Benchmark for Bi6GeTe10 (R-3m)

### Formation energy
| source | value | notes |
|---|---|---|
| measured | -312.8 kJ/mol, or -0.1907 eV/atom | formation enthalpy, powder, 298 K, EMF of concentration cells |
| rev-vdW-DF2 | -0.21 eV/atom | calculated |
| r2SCAN+rVV10 | -0.24 eV/atom | calculated |
| r2SCAN+D3(BJ) | -0.238 eV/atom | calculated |
| PET-MAD-S 1.6+D3(BJ) (machine-learned potential) | -0.261 eV/atom | calculated |

### Lattice constant c
| source | value | notes |
|---|---|---|
| measured | 101.918 Å | 300 K, powder XRD |
| r2SCAN+D3(BJ) | 104.8 Å | calculated |

### Lattice constant a
| source | value | notes |
|---|---|---|
| measured | 4.357 Å | 300 K, powder XRD |
| r2SCAN+D3(BJ) | 4.366 Å | calculated |

### Density
| source | value | notes |
|---|---|---|
| measured | 7.769 g/cm³ | trigonal, from X-ray cell |
| r2SCAN+rVV10 | 7.49 g/cm³ | calculated |
| r2SCAN+D3(BJ) | 7.494 g/cm³ | calculated |